formula	symmetry	case	theory	remark	result	observed
potassium orthovanadate	I-42m, tetragonal	biaxially strained by +2% in the (001) plane	DFT-r2SCAN	-	average volume per atom 20.2 A^3/atom	unstrained K3VO4 (I-42m): volume 17.82 Å³/atom (diffraction)
LiTiRhPb	F-43m, cubic	[001] axis strained uniaxially by -0.5%	MS-B86bl	-	average volume per atom 16.1 A^3/atom	-
CoAlGe	P4/nmm, tetragonal	+2% (110) biaxial strain, out-of-plane dimension fixed	PBEsol+DMFT	-	largest long-lived d-shell local moment in the paramagnetic state 0.304 μB; max. d-shell μ<sub>inst</sub> 1.368 μB; mass enhancement m*/m 1.528	-
La<sub>5</sub>YAu<sub>4</sub>Ag<sub>2</sub>	I4mm, tetragonal	-	DFT-PBEsol	-	average volume per atom 25.4 A^3/atom	-
BaCuInSn<sub>2</sub>	Imm2, orthorhombic	in the unit cell of BaPtInSn<sub>2</sub>	optB88-vdW	-	electronic density of states near the Fermi level (within about 0.2 eV) 0.322 states/eV per atom	-
LuBiO4	P2/c	-	DFT-r2SCAN	-	effective mass of electrons 0.29 m₀	-
Cd<sub>3</sub>ZnTe<sub>4</sub>	Pmm2, orthorhombic	-	DFT-PBEsol	-	average volume per atom 32.5 A^3/atom	-
InGa<sub>2</sub>BP<sub>4</sub>	Pm, monoclinic	-	DFT (LDA)	doubtful: it includes the strain energy of another functional's geometry	formation energy -0.15 eV per atom	-
Ag3Cu5	Cmmm	-	EAM (force field)	-	polycrystalline shear modulus in the Voigt-Reuss-Hill approximation 25.19 GPa; Young's modulus E in the Hill approximation 70.26 GPa; highest phonon frequency at q = 0 for the cell used in the calculation 216.7 cm-1; isotropic Poisson ratio (VRH) 0.395; longitudinal wave velocity of the polycrystalline aggregate 3.943 km/s; S-wave velocity of the polycrystalline material 1.644 km/s	-
VSe	Pnma	-	r2SCAN+D3(BJ)-ATM+SOC	-	average volume per atom 15.7 A^3/atom	VSe (P63/mmc): volume 16.59 Å³/atom (diffraction)
MgCu4P2	P42/mnm	-1.6% biaxial strain in the (001) plane	DFT-r2SCAN	-	average volume per atom 13.3 A^3/atom	-
RbMgAsCl<sub>6</sub>	P312, trigonal	-	DFT-PBEsol	-	calculated bandgap 3.58 eV	-